First-principles data

Within PBE, cubic Hf3N4 in #220 is found to have a lattice constant a of 6.711 Å. As measured, it has a = 6.701 Å (powder X-ray diffraction). Within r2SCAN+D3(BJ), lautite (CuAsS) in Pnma is found to have a density of states within about 0.4 eV of the Fermi level of 0.070 states/eV per atom. A neutral V(Si) center in SnSi4C5 in #82 (supercell of 30 atoms) was studied in HSE06 (remark: doubtful), where its calculated widest gap near the Fermi level equals 1.143 eV. GeSb2Te4 in #160 was studied in LDA, where its calculated band gap equals 0.16 eV. The (11-20) surface of InAl4P2As3 in #160 (d_slab = 6.0 Å) was studied in PBEsol, where its ionization energy equals 5.40 eV. Within PBEsol, an As(P) center in In2PSb in #160 (substituted fraction x = 1/7) is found to have a density of states within about 0.4 eV of the Fermi level of 0.079 states/eV per atom. ZrSiC2 in #186 was studied in MACE-MPA-0 (machine-learned potential), where its bulk modulus equals 147 GPa. The (001) surface of β-Ag2Te in #14 (d_slab = 11.4 Å) was studied in HSE06, where its calculated band gap equals 0.36 eV. In the lab, bulk Ag2Te (α, monoclinic, P21/c) shows a band gap of 0.1 eV. Ti substituting for Mo in beta-MoGe2 in I4/mmm (under +1% of biaxial strain in the (001) plane, 1 in 9) was studied in optB88-vdW, where its density of states within about 0.4 eV of the Fermi level equals 0.313 states/eV per atom. Within PBE, a (001) film of PdAl (about 7 Å thick) is found to have a lattice constant a of 4.905 Å, a lattice constant b of 4.905 Å, a mean distance to the nearest neighbour of 2.561 Å and a height between the outermost atoms of 5.580 Å. Within SevenNet-0 (machine-learned potential), the (11-20) surface of TiNbCN in #160 (d_slab = 9.2 Å) is found to have a surface energy of 2.39 J/m2. Cs2Pt3S2Se2 in Fmm2 was studied in MACE-MPA-0+D3(BJ) (machine-learned potential), where its shear modulus (Hill average) equals 6.63 GPa and its Young's modulus (Hill average) equals 18.20 GPa. Within r2SCAN+rVV10, RbMnSb in P4/nmm (under -1.5% of biaxial strain in the (001) plane (on the ordered crystal's own axes)) is found to have a calculated widest gap near the Fermi level of 0.989 eV and a calculated gap between filled and empty levels of 0.989 eV. Within PBE+D3(BJ), P substituting for S (next to 3 W) in TaWS2Se2 in P3m1 (1 in 8) is found to have a density of states within about 0.4 eV of the Fermi level of 0.443 states/eV per atom. The (10-10) surface of w-AlN (d_slab = 10.8 Å) was studied in r2SCAN+D3(BJ), where its ionization energy equals 5.81 eV. In the lab, AlN (P63mc) shows an ionisation energy of 9.5 eV (air-exposed epitaxial film, unchanged after sputter and anneal, synchrotron ARUPS). Within PBEsol, Cd8S4Se3Te in #6 is found to have a calculated gap between filled and empty levels of 0.065 eV.